compound	symmetry	system	functional	remark	result	observed
Ga3AlN4	Cm	Cm order with 42% unlike pairs	GFN1-xTB (tight binding)	-	energy relative to the Cm order with 33% unlike pairs -5.217 meV/atom	-
hafnium orthosilicate (HfSiO4)	Cmmm	-	HSE06	-	calculated band gap 3.56 eV	HfSiO4 (amorphous): band gap = 6.0 eV
FePt2Ni	P4/mmm	+1.5% shear strain between [100] and [001]	PBE	-	mean distance to the nearest neighbour 2.652 Å; shortest distance from Pt to its first shell of neighbours 2.652 Å; longest distance from Pt to its first shell of neighbours 2.733 Å	-
PdPtGeSi	Pm	-	PBEsol	-	density of states at the Fermi level 0.256 states/eV per atom	-
Sn4S5Se2Te	Cm	-	PET-OMat-S (machine-learned potential)	-	volume 26.5 Å³/atom	-
zinc-blende indium(III) phosphide	F-43m	-	PBE0	-	calculated band gap 2.01 eV	band gap = 1.35 eV (sphalerite, at Γ)
In6PAs4Sb	R3	-1% axial strain in the [1-100] direction	MACE-MPA-0 (machine-learned potential)	-	energy relative to the unstrained cell 0.527 meV/atom; uniaxial stress, positive in tension -0.563 GPa	-
lithium indium telluride (LiInTe2)	P-4m2	-	rev-vdW-DF2	without LO-TO splitting	highest zone-center phonon 339 cm-1	-
face-centered cubic elemental silver	-	at 3 gigapascals	PW91	-	density of states within about 0.2 eV of the Fermi level 0.253 states/eV per atom; mean Fermi velocity 14.61 10⁵ m/s	-
In2SbF	P-6m2	-	LDA	-	volume 22.3 Å³/atom	-
Sn2SSe3	P2/m	+2.4% biaxial strain in the (001) plane	PBE+D3(BJ)	-	calculated band gap 0.33 eV	-
TiWNi3Al3	R3m	-	SevenNet-l3i5 (machine-learned potential)	-	elastic constant C44 38.46 GPa	-
WIr3O8	R-3	-	PBEsol	-	lattice constant a 6.933 Å; lattice constant c 8.490 Å; density 12.52 g/cm³; mean distance to the nearest neighbour 1.984 Å; shortest distance from W to its first shell of neighbours 1.971 Å; longest distance from W to its first shell of neighbours 1.971 Å	-
AgCoV3O8	Cm	-	PBE+U	-	volume 11.4 Å³/atom	-
BiInSe3	-	two-dimensional structure, uniaxial strain εyy = +3.6%, y in-plane and ⊥ shortest lattice vector	HSE06@PBE	-	calculated smallest direct gap 1.306 eV	-
Mg3Cd3Zn2S8	C2/m	at 3 gigapascals	HSE06@PBE	-	calculated smallest direct gap 1.990 eV	-
HfLiTeSe	R3m	at 8 GPa	PBE	-	density of states within about 0.2 eV of the Fermi level 0.375 states/eV per atom; mean Fermi velocity 5.591 10⁵ m/s	-
RbH8ScN4	P4/n	-	r2SCAN	-	electron effective mass 0.46 m_e	-
cesium silver bismuth chloride double perovskite	Fm-3m	-	PW91	-	calculated band gap 1.74 eV	optical gap = 2.77 eV (at an unstated temperature)
PbGaAlTe4	I222	-	MACE-MPA-0 (machine-learned potential)	-	lowest optical phonon at the zone centre (negative if imaginary) -44.23 cm⁻¹	-
In3ScO6	R3	-2.25% biaxial strain in the (0001) plane, other dimensions held	MACE-MPA-0+D3(BJ) (machine-learned potential)	-	energy relative to the unstrained cell 17.60 meV/atom; mean in-plane stress, positive in tension -10.40 GPa	-
In2CeAs2	P-3m1	-	PET-OMat-S (machine-learned potential)	-	formation energy -0.40 eV/atom	-
tetragonal PTO	P4mm	-1.5% equibiaxial strain in (110)	PBE	-	calculated band gap 1.52 eV	-
PtAu	P-6m2	-	EAM (force field)	-	elastic constant C44 33.26 GPa; Poisson's ratio (Hill average) 0.388	-